Task: estimate the LDA result for orthorhombic Si$_2$N$_2$O in #36.
Answer: volume 11.7 A^3/atom
As measured, Si2N2O (Cmc21) has a volume of 11.70 Å³/atom (diffraction).

Q: What does LDA give for monoclinic BiSb$_3$S$_2$Te$_4$ in #8?
A: The volume is 28.7 A^3/atom.

Task: estimate the MACE-MPA-0 (machine-learned potential) result for cubic CsAlO$_2$ in #227.
Answer: volume 17.3 A^3/atom
In experiments on CsAlO2 (Fd-3m), the volume is 16.60 Å³/atom (diffraction).

Task: estimate the r2SCAN result for diamond-cubic Ge in Fd-3m.
Answer: volume 22.9 A^3/atom
Experimentally, Ge (Fd-3m) has a volume of 22.64 Å³/atom (298 K, diffraction).

Task: estimate the GFN1-xTB (tight binding) result for cubic Si$_7$C in #215.
Answer: volume 18.9 A^3/atom

Task: estimate the PET-MAD-S 1.6 (machine-learned potential) result for tetragonal Ti$_3$WCu$_4$ in #107.
Answer: volume 14.0 A^3/atom

Q: What does PBEsol give for rhombohedral BiFeO$_3$ in #161 (remark: not the ground state)?
A: The volume is 11.5 A^3/atom.
In experiments on BiFeO3 (R3c), the volume is 12.40 Å³/atom (10 K, diffraction).

Q: What does vdW-DF-C09 give for trigonal LaAl$_2$Ge$_2$ in #164?
A: The volume is 22.4 A^3/atom.
Experiment gives it a volume of 22.43 Å³/atom (diffraction).